[HSE06] tetragonal intermetallic La4YIn5 [P4/mmm], (101) facet, 11.2 Å film: calculated band gap = 0.00 eV
[PET-OMAD-S (machine-learned potential)] Si3CGe2 [C2221], Sn substituting for C, 1 in 4: substitution energy E_sub = 1.17 eV
[PBEsol] tetragonal titanium rhodium antimonide Ti5RhSb2 [I4/mcm], (101) facet, 9.2 Å film: electron work function = 3.88 eV
[PBEsol] scheelite CaO4W, ruthenium replacing calcium, 10% Ru: total spin magnetic moment of the cell = 4 μB, largest on-site spin moment = 3.000 μB
[GW (G₀W₀@HSE06)] ilmenite-type CaO3Sn, phosphorus replacing oxygen, 1 in 24: calculated largest gap near E_F = 2.636 eV, calculated HOMO-LUMO gap = 2.636 eV [observed: undoped CaO3Sn (R-3): band gap 4.4 eV (powder, optical absorption)]
[r2SCAN] orthorhombic calcium manganese oxide Ca2MnO4 [Pbam]: cell volume per atom = 11.7 Å^3/atom
[PBEsol] TiRhPdGa [I-4m2], neutral Ga vacancy, 32-atom cell (remark: doubtful: the average over energy may be far from the value at the Fermi level itself, and can even change the other way): density of electronic states g(E) within roughly 0.4 eV on either side of the Fermi level = 0.468 states/eV per atom
[r2SCAN] monoclinic indium gallium aluminum selenide In2GaAlSe6 [C2/c], (010) facet, 8.2 Å film: EA = 5.03 eV